First-principles data

| formula | symmetry | case | theory | remark | result | lab value |
|---|---|---|---|---|---|---|
| orthorhombic Co3NiSiGe | Pmn2_1 | neutral Ni_Co (next to 5 Co, 3 Ge, 3 Ni and 2 Si), 24 atoms per supercell, pure elements as reference | r²SCAN+rVV10 | - | ΔEf -0.2 eV | - |
| Ba5O4 | I4/m | - | r²SCAN+D3(BJ) | - | atomic volume 24 Å^3/atom | - |
| orthorhombic Ta2Ru5Rh | Amm2 | - | DFT-PBEsol | - | DOS within ~0.4 eV of EF 1.071 states/eV per atom; TaRh3–TaRu3 mixing energy (P63/mmc endmembers as reference) -1.142 meV/atom | - |
| hexagonal Zr6RuTeSe | P-6 | - | HSE12s | - | longitudinal wave velocity of the polycrystalline aggregate 5.331 km s⁻¹; aggregate shear-wave velocity VS 2.951 km s⁻¹; Debye temperature derived from elastic moduli 357.6 K | - |
| trigonal SrH2S2 | P-3m1 | free-standing 2D crystal, 4L | rVV10 | - | ionization energy 5.3 eV | - |
| hexagonal Sc4P3Te | P6_3/mmc | neutral Te_i, periodic cell with 48 atoms | DFT (LDA) | - | DOS within ~0.4 eV of EF 0.308 states/eV per atom | - |
| monoclinic Si2GeN4 (0 1 0) surface | P2_1/m | 4.4 Å thick film | rSCAN | - | electron affinity 5.2 eV | - |
| monoclinic ordered PbS0.25Se0.25Te0.5 | Pm | neutral S_Se, 32 atoms per supercell, pure elements as reference | DFT-PBEsol | - | ΔEf 0.1 eV | - |
| CrNiP | Pnma | - | DFT-PBEsol | not the ground state | a 5.607 Å; b-axis length 3.498 Å; length of lattice vector c 6.687 Å; ρ 7.175 g/cm3; average nearest-neighbor distance ⟨dNN⟩ 2.230 Å; shortest interatomic distance 2.174 Å | a = 5.796, b = 3.534, c = 6.812 Å (298 K, powder X-ray diffraction, on the paper's own axes) |
| monoclinic IrPtGe2 (0 1 0) surface | P2_1/m | 5.5 Å thick film | HISS | doubtful | DOS within ~0.2 eV of EF 0.359 states/eV per atom | - |
| rhombohedral BaGe7P12 | R-3 | - | DFT-HSE06 | - | ΔEf -0.2 eV per atom | - |
| zinc-blende CdTe | F-43m | Nb_Cd, 25% Nb substitution | M06-SX | doubtful: the moment doesn't fit the electron count, so bands are partly filled on this k-mesh | calculated largest spacing between adjacent energy levels near the Fermi level 0.617 eV; calculated energy gap between occupied and unoccupied states 0.000 eV; total spin magnetic moment of the cell 2.75 μ_B; largest atomic spin magnetic moment 1.959 μ_B | undoped CdTe (F-43m): band gap = 1.45 eV (298 K) |